At the TASK level, MgZn₄SeTe₄ (Imm2, No. 44) (+1.2% [001] uniaxial strain) shows a theoretical lowest direct bandgap of 2.667 eV.
According to r2SCAN, In₅AlP₅As (P3m1, No. 156) has a theoretical lowest direct bandgap of 0.934 eV.
According to HSE06, wolframite-type ScTaO4 (P2/c) has a theoretical lowest direct bandgap of 5.795 eV.
At the HSE06 level, BaSrSi (F4̄3m, No. 216) shows a theoretical lowest direct bandgap of 0.593 eV.
At the LC-ωPBE level, CaZrN₂ (R3̄m, No. 166) shows a theoretical lowest direct bandgap of 7.275 eV.
At the PBEsol level, ordered MgSe₀.₅Te₀.₅ (R3̄m, No. 166) shows a theoretical lowest direct bandgap of 1.293 eV.
Experiment gives Cd0.5Zn0.5S0.5Se0.5 (wurtzite, P63mc) a band gap of 2.45 eV (film, 300 K, optical transmission). At the PBE0 level, CdZnSSe (Pmm2, No. 25) (under biaxial strain of +2.4% in the (001) plane, other dimensions fixed) shows a theoretical lowest direct bandgap of 2.538 eV.
At the HSE06 level, GeBi₂SeTe₃ (R3m, No. 160) (biaxially strained by +3.6% in the (112̄0) plane) shows a theoretical lowest direct bandgap of 0.310 eV.